ordered In0.75Ga0.25Te0.25S0.75 (Pm); EV93; average high-frequency dielectric constant 9.080; orientationally averaged refractive index in the long-wavelength limit 3.013
AuRb2Cs2I2Cl (P2/m); r²SCAN+D4; average high-frequency dielectric constant 2.811; orientationally averaged refractive index in the long-wavelength limit 1.677
Be3Mg2CdSe6 (C2); r²SCAN; average high-frequency dielectric constant 5.300; orientationally averaged refractive index in the long-wavelength limit 2.302
Ra2AsI (R-3m), [11-20] axis strained by -3%, remaining dimensions unchanged; GGA-PBEsol (remark: doubtful); average high-frequency dielectric constant 6.491; orientationally averaged refractive index in the long-wavelength limit 2.548
ordered CsBa0.5Sr0.5Cl3 (P4/m); GGA-PBEsol; average high-frequency dielectric constant 2.659; orientationally averaged refractive index in the long-wavelength limit 1.631; optical anisotropy Δn (ne − no) 0.023
PbSi6C7 (I-4m2); GGA-PBEsol (remark: doubtful); average high-frequency dielectric constant 8.012; orientation-averaged phonon thermal conductivity at 300 K 135.8 W/(m K); lattice thermal conductivity perpendicular to the c axis at 300 K 184.8 W/(m K); isotopically pure lattice thermal conductivity κ_pure at 300 K, averaged over x, y and z 148.7 W/(m K); orientationally averaged refractive index in the long-wavelength limit 2.831
ZnBeSeTe (P3m1); GGA-PBEsol; average high-frequency dielectric constant 7.384; orientation-averaged phonon thermal conductivity at 300 K 20.94 W/(m K); lattice thermal conductivity perpendicular to the c axis at 300 K 22.63 W/(m K); c-axis phonon thermal conductivity κph at T = 300 K 17.55 W/(m K); isotopically pure lattice thermal conductivity κ_pure at 300 K, averaged over x, y and z 23.04 W/(m K); orientationally averaged refractive index in the long-wavelength limit 2.717
GaCuBeTe3 (Cm); GGA-PBEsol (remark: doubtful); average high-frequency dielectric constant 11.32; orientationally averaged refractive index in the long-wavelength limit 3.365
wurtzite ZnTe (P63mc); r²SCAN; average high-frequency dielectric constant 7.654; orientationally averaged refractive index in the long-wavelength limit 2.767 [experimental value: ZnTe (F-43m): electronic permittivity 7.28, refractive index 2.7 (n_infinity, electronic long-wavelength limit)]
CdAgI3 (C2/m); GGA-PBEsol; average high-frequency dielectric constant 5.565; orientationally averaged refractive index in the long-wavelength limit 2.359
CdSiGeO5 (C2/c); GGA-PBEsol; average high-frequency dielectric constant 4.047; orientationally averaged refractive index in the long-wavelength limit 2.012
Cd3BeS4 (P-43m); r²SCAN; average high-frequency dielectric constant 5.426; orientationally averaged refractive index in the long-wavelength limit 2.329; optical anisotropy Δn (ne − no) 0.000